DFT-r2SCAN predicts that vanadium replacing Sn in Ti3Sn (No. 221) (sublattice concentration 1/8) has a substitution energy of 1.28 eV.
DFT-r2SCAN gives Fe replacing Ru (next to 7 Ru and 6 Si) in Ru5Si3 (No. 55) (sublattice concentration 1/20) a lattice constant a of 5.280 Å, a lattice constant b of 9.813 Å, a lattice constant c of 3.980 Å, a mean distance from the doped site to its 13 nearest neighbours of 2.693 Å and a change in volume per atom of 0.226 %.
SevenNet-0 (machine-learned potential) gives Ga2BiSbO8 (No. 65) a volume of 11.8 Å³/atom.
r2SCAN+SOC gives a neutral missing Se atom (site 1 of 5) in Cd8S3Se5 (No. 156) (48-atom cell, chemical potentials of the pure elements) (remark: doubtful: it includes the strain energy of another functional's geometry) a formation energy of 3.17 eV.
AM05 gives neutral antisite Cd on the Zn sublattice in Mg2CdZnTe4 (No. 38) (48-atom cell, chemical potentials of the pure elements) (remark: doubtful: it includes the strain energy of another functional's geometry) a formation energy of -0.16 eV.
PET-OMat-S (machine-learned potential) gives HfWNiSi3 (No. 6) a volume of 15.0 Å³/atom.
DFT-r2SCAN predicts that vanadyl molybdate (VMoO5) (No. 85) (remark: doubtful) has a largest spin moment on one atom of 0.916 μB and a median energy of the optical transitions of 5.346 eV. Experimentally, it has an ordered moment of 0.41 μB (for V, 2 K, neutron powder diffraction).
DFT-r2SCAN gives Ga replacing Si in Mo4C3Si (No. 25) (sublattice concentration 1/4) a density of states within about 0.4 eV of the Fermi level of 0.381 states/eV per atom.
DFT-PBEsol predicts that Hg replacing In in CoNi2InSb (No. 187) (sublattice concentration 1/6) (remark: doubtful) has a net spin moment of the cell of 1.293 μB.
MS-B86bl predicts that a (001)-oriented V2Pd3 surface (No. 63) (t_film = 8.7 Å) has a work function of 4.60 eV.
DFT-r2SCAN predicts that TaTi7N4 (No. 12) (long dopant–dopant distance) has a density of states within about 0.4 eV of the Fermi level of 0.458 states/eV per atom.
MACE-MPA-0 (machine-learned potential) gives neutral antisite Hf on the Fe sublattice (16-fold site) in HfFe5 (No. 216) (supercell of 24 atoms, under iron-rich conditions) a formation energy of -0.13 eV.